protoenstatite (magnesium metasilicate) by DFT (r2SCAN) -> electronic part of the relative permittivity (ε_el) 2.68, min ω_opt(Γ) 78 cm⁻¹, ω_max(Γ) with LO–TO splitting 1158 cm⁻¹; vs observed: MgSiO3 (Pbca): electronic permittivity = 2.76 (along a, 60 K, polarised infrared reflectance)
lithium lanthanum telluride LiLaTe2 (P21/c) by DFT (r2SCAN) -> electronic part of the relative permittivity (ε_el) 7.97